Simulation summary

| Formula | Space group | Method | Result | observed |
|---|---|---|---|---|
| YFe4Si2 | P4_2/mnm | PBEsol | a-axis lattice constant 6.999 Å; lattice parameter c 3.685 Å; crystallographic density D_x 6.778 g cm⁻³; mean NN distance 2.390 Å; minimum atomic pair distance r_min 2.326 Å | a = 7.179, c = 3.777 Å (polycrystal, 100 K, neutron powder diffraction) |
| marcasite-type NiSe2 | - | r2SCAN | a-axis lattice constant 4.895 Å; cell length b 6.003 Å; lattice parameter c 3.648 Å | a = 4.89, b = 5.96, c = 3.67 Å (X-ray powder diffraction, on the paper's own axes) |